formula & space group & case & theory & remark & result & experimental value \\
\hline
Mg5CuNi2O8 & P4/mmm & - & MACE-MPA-0 (machine-learned potential) & - & lowest optical phonon at the zone centre (negative if imaginary) 135.1 cm⁻¹ & - \\
Nb2PdSe4 & C2/m & - & HSE06 & - & energy of formation -0.85 eV/atom & - \\
Sn3CoNi12 & P4/mmm & - & vdW-DF2 & doubtful: it includes the strain energy of another functional's geometry & energy of formation 0.08 eV/atom & - \\
GaCo$_6$Fe$_5$ & No. 71 & - & r2SCAN & - & volume 11.5 Å³/atom & - \\
Mg3Lu4Al & P4/mmm & - & EV93 & - & calculated band gap 0.00 eV & - \\
KNaTa2O6 & Amm2 & +4.5% biaxial strain in the (001) plane, other dimensions held & PBEsol & without LO-TO splitting & top optical phonon 688 cm-1 & - \\
MnPt5 & Cmmm & - & r2SCAN & doubtful: it includes the strain energy of another functional's geometry & energy of formation -0.33 eV/atom & - \\
In3GaSe3S & R3m & +3.6% shear strain between [11-20] and [0001] & rev-vdW-DF2 & - & energy relative to the unstrained cell 1.068 meV/atom; shear stress 0.330 GPa & - \\
H$_4$CuO$_2$F$_2$ & No. 12 & - & LDA+U & - & calculated band gap 1.92 eV & - \\
AlGa$_6$BN$_4$As$_4$ & No. 1 & (001) in-plane biaxial strain of -1.5% & HSE06 & - & calculated band gap 0.31 eV & - \\
Pt$_{12}$LaB$_6$ & No. 166 & - & HSE06 & - & density of states within about 0.4 eV of the Fermi level 0.260 states/eV per atom & - \\
ordered Zn$_{0.5}$Hg$_{0.5}$S$_{0.25}$Se$_{0.75}$ & No. 160 & - & PET-MAD-S 1.6 (machine-learned potential) & - & elastic constant C44 17.59 GPa; Poisson's ratio (Hill average) 0.340; longitudinal speed of sound in a polycrystal 3.507 km/s; transverse speed of sound in a polycrystal 1.728 km/s; elastic Debye temperature 197.1 K & - \\
CrSnO2 & P63/mmc & spins 90° spiral & AM05 & - & largest spin moment on one atom 2.836 μB; energy relative to the parallel start 1.708 meV per Cr atom & - \\
ordered In$_{0.75}$Ga$_{0.25}$As$_{0.25}$Sb$_{0.75}$ & No. 160 & (10-10) in-plane biaxial strain of +0.8% & PBEsol & - & volume 31.8 Å³/atom & - \\
Al$_4$Mg$_4$Cr$_3$ & No. 8 & fixed Cr$_3$Al$_4$In$_4$ cell & r2SCAN & - & mean distance to the nearest neighbour 2.852 Å; mean distance from the Mg site to its 12 nearest neighbours 2.964 Å & - \\
Mo$_2$Ta$_5$ & No. 12 & - & PBEsol & - & density of states within about 0.2 eV of the Fermi level 0.880 states/eV per atom; shear modulus (Hill average) 79.50 GPa; Young's modulus (Hill average) 213.4 GPa; Poisson's ratio (Hill average) 0.342; longitudinal speed of sound in a polycrystal 4.642 km/s; transverse speed of sound in a polycrystal 2.273 km/s & - \\
ordered Cs$_{0.5}$Rb$_{0.5}$VN$_2$ & No. 216 & (001) in-plane biaxial strain of -3.6% & HSE06 & - & volume 17.0 Å³/atom & - \\
RuYCa$_2$O$_6$ & No. 12 & - & SevenNet-0 (machine-learned potential) & not the ground state; without LO-TO splitting & top optical phonon 697 cm-1 & - \\
ordered Mg$_{0.25}$Cd$_{0.75}$Se$_{0.75}$Te$_{0.25}$ & No. 38 & - & r2SCAN & - & volume 29.7 Å³/atom & - \\
ZnLi$_2$SiSe$_2$Te$_2$ & No. 5 & - & PBEsol & - & transverse speed of sound in a polycrystal 1.782 km/s; elastic Debye temperature 203.6 K & - \\
tetragonal WO$_3$ & No. 129 & shear strain of +2.25% between the [001] and [100] directions & AM05 & - & energy relative to the unstrained cell 1.320 meV/atom; shear stress 1.335 GPa & - \\
Ag$_3$Rb$_3$As$_2$ & No. 166 & fixed K$_3$Ag$_3$As$_2$ cell & WC & - & calculated smallest direct gap 1.094 eV & - \\
ordered SnCdSe$_{0.5}$Te$_{1.5}$ & No. 166 & - & HSE06 & doubtful: it includes the strain energy of another functional's geometry & energy of formation -0.36 eV/atom & - \\
GaFeTi & No. 107 & - & r2SCAN & doubtful & energy of formation -0.29 eV/atom & - \\
Hf4Ni3 & P6/mmm & - & MACE-MPA-0 (machine-learned potential) & - & lowest optical phonon at the zone centre (negative if imaginary) 54.65 cm⁻¹ & - \\
Sc$_4$SbTe$_4$ & No. 12 & +1% strain applied along the [001] axis & HISS & - & calculated band gap 0.00 eV & - \\
SnCuF$_6$ & No. 163 & - & SevenNet-l3i5 (machine-learned potential) & - & volume 13.6 Å³/atom & SnCuF6 (R-3): volume = 13.12 Å³/atom (diffraction) \\
ordered Mg$_{1.5}$Zn$_{0.5}$Pd & No. 65 & - & PBEsol & - & volume 16.0 Å³/atom & - \\
Na3GaI4 & I4/mmm & - & AM05 & - & hole mass (harmonic mean over directions) 0.348 m_e & - \\
Sn$_3$Y & No. 139 & - & PBEsol & - & density of states within about 0.4 eV of the Fermi level 0.468 states/eV per atom & - \\
Zn2Bi2O7 & C2/m & on the lattice of Zn2V2O7 & HSE06 & - & calculated band gap 1.43 eV & - \\
CBr$_2$Se$_4$ & No. 33 & +1.5% strain applied along the [010] axis & HSE06+D3 & - & volume 29.1 Å³/atom & unstrained CBr2Se4 (Pna21): volume = 26.82 Å³/atom (diffraction) \\